First-principles data

| formula | space group | case | theory | result | experimental value |
|---|---|---|---|---|---|
| K₂RhO₂ | Immm, No. 71 | - | DFT-r2SCAN | heat of formation -1.15 eV per atom | - |
| Ag₂HgSI₂ | C222₁, No. 20 | - | DFT-r2SCAN | net spin moment 0.00 μ_B/atom | - |
| Cs₂ScAlS₄ | C2, No. 5 | - | r²SCAN+rVV10 | ρ 3.03 g/cc; energy relative to competing phases 73 meV per atom; atomization energy per atom 4.43 eV per atom | - |
| Au3In3Sn4Bi2 | P3m1 | - | DFT-r2SCAN | net spin moment 0.00 μ_B/atom | - |
| Li₃Mn₂NiAs₃ | P4/nmm, No. 129 | transition: Néel | PBE force theorem, mean field | mean-field T_N from force-theorem exchange parameters 1099 K | - |
| La4Sn2BrCl3 | P3m1 | - | r²SCAN+rVV10 | atomic volume 31.4 Å³ per atom | - |
| CrVO4-type FePO₄ | - | - | r²SCAN+U+rVV10 | energy gain ΔE of the spin-spiral (SS) state vs. the lowest collinear state 0.0 meV per magnetic atom; spin-spiral rotation angle per unit length 0 ° per nm; departure from collinearity between the closest mutually rotated neighbouring moments in the spiral 0.00 deg; fraction of the spin-twist energy cost canceled by competing exchange interactions 65 % | - |
| Sc₄Ru₇Ge₂As₄ | Fmm2, No. 42 | - | DFT-r2SCAN | heat of formation -0.81 eV per atom | - |
| BaZnF4 | I4/mcm | - | DFT-PBE | net spin moment 0.00 μ_B/atom | - |
| Li₂NiN | P4/mmm, No. 123 | - | DFT-r2SCAN | heat of formation -0.40 eV per atom | - |
| KLaN₂H₂ | I4/mcm, No. 140 | - | DFT-HSE06 | net spin moment 0.00 μ_B/atom | - |
| AgAuSe | Pnma, No. 62 | - | r²SCAN+rVV10 | atomic volume 21.8 Å³ per atom | - |
| TiSnS₃ | Pnma, No. 62 | - | DFT-PBEsol | heat of formation -1.00 eV per atom | - |
| WIrB | Pnma, No. 62 | - | DFT-PBE | bulk modulus 266 GPa | - |
| CsInSn₂Br₆ | Pmc2₁, No. 26 | - | r²SCAN+rVV10 | atomic volume 35.7 Å³ per atom | - |
| Cr₂Te₄O₁₁ | P2₁/c, No. 14 | - | r²SCAN+U | atomic volume 15.1 Å³ per atom | volume 14.93 Å³/atom (diffraction) |
| trigonal Mg₃Bi₂ | - | - | r²SCAN+rVV10 | heat of formation -0.31 eV per atom | formation enthalpy -36.5 kcal/mol |
| ZnP₂O₆ | C2/c, No. 15 | - | DFT-PBE | ρ 3.40 g/cc; energy relative to competing phases 14 meV per atom; atomization energy per atom 4.97 eV per atom | ZnP2O6 (amorphous): density 2.88 g/cm³ (melt-quenched glass) |
| LaEr3O3N2 | Cmcm | - | DFT-PBE | ρ 8.99 g/cc | - |
| InO(OH) | Pmn2₁, No. 31 | - | DFT-r2SCAN | net spin moment 0.00 μ_B/atom | - |
| MgCO₃ | P6₃/mmc, No. 194 | - | r²SCAN+rVV10 | ρ 2.48 g/cc; atomization energy per atom 5.74 eV per atom | MgCO3 (R-3c): density 3.037 g/cm³ (298 K), cohesive energy 2707.7 kJ/mol (298.15 K, atomisation enthalpy at 298 K) |
| NaMgH₃ | R3̄c, No. 167 | - | DFT-r2SCAN | calculated direct band gap 4.41 eV | - |
| K2MgSnSe4 | I-42m | - | HSEsol | net spin moment 0.00 μ_B/atom | - |
| NaCdAs | Pnma | - | DFT-r2SCAN | atomic volume 22.7 Å³ per atom | volume 22.71 Å³/atom (diffraction) |
| MoCr2C2 | Cmcm | - | DFT-r2SCAN | heat of formation 0.07 eV per atom | - |
| RbMgRhI₆ | Imma, No. 74 | - | r²SCAN+rVV10 | net spin moment 0.00 μ_B/atom | - |
| La₂GdAu₃In₃ | Amm2, No. 38 | - | DFT-r2SCAN | net spin moment 0.00 μ_B/atom | - |
| rock-salt NaF | Fm-3m | - | DFT (LDA) | atomic volume 11.4 Å³ per atom | volume 12.49 Å³/atom (341 K, diffraction) |
| BaSO₄ | P2₁/c, No. 14 | - | DFT-HSE06 | heat of formation -2.34 eV per atom | BaSO4 (Pnma): formation enthalpy -1473.2 kJ/mol (298 K) |
| Li₂FeO₃ | C2/m, No. 12 | - | r²SCAN+U | heat of formation -1.83 eV per atom | - |
| AgBiOSe | P4/nmm, No. 129 | - | HSE06+D3 | calculated band-gap energy 1.13 eV | band gap 0.95 eV (powder, diffuse reflectance) |
| Li₂AgNbO₄ | I4̄2m, No. 121 | - | DFT-HSE06 | calculated direct band gap 4.36 eV | - |